Ga6N2As3Sb (Pmm2) was studied in PBEsol, where its cell volume per atom equals 18.9 Å³ per atom.

Cu3AuAg2In4Sn2 (Fmm2) was studied in r2SCAN, where its cell volume per atom equals 20.8 Å³ per atom.

NbVO5 (P21/m) was studied in PBEsol, where its cell volume per atom equals 13.0 Å³ per atom.

Y2Au2ZnHg2 (Cm) was studied in PET-MAD-S 1.6 (machine-learned potential), where its cell volume per atom equals 21.7 Å³ per atom.

Within r2SCAN, 1T-PdSe2 (P-3m1) is found to have a cell volume per atom of 20.5 Å³ per atom. Experiment gives PdSe2 (Pbca) a volume of 21.20 Å³/atom (diffraction).

CaNiGa2 (Cmcm) was studied in PBEsol, where its cell volume per atom equals 17.5 Å³ per atom. Experiment gives CaNiGa2 (Cmcm) a volume of 18.29 Å³/atom (293 K, diffraction).

ZrAuCu (P-6m2) was studied in PBEsol, where its cell volume per atom equals 16.4 Å³ per atom.

Pb8S2TeSe5 (I4/mmm) was studied in GFN1-xTB (tight binding), where its cell volume per atom equals 25.8 Å³ per atom.

BaCa3La2Nb2O12 (Pm) was studied in PBEsol, where its cell volume per atom equals 14.5 Å³ per atom.

Within r2SCAN, AgPdZnSi2 (C2) is found to have a cell volume per atom of 16.8 Å³ per atom.

InSnO3 (P-31m) was studied in r2SCAN, where its cell volume per atom equals 17.2 Å³ per atom.

Ru3PtGeSi3 (P4mm) was studied in PBEsol, where its cell volume per atom equals 13.1 Å³ per atom.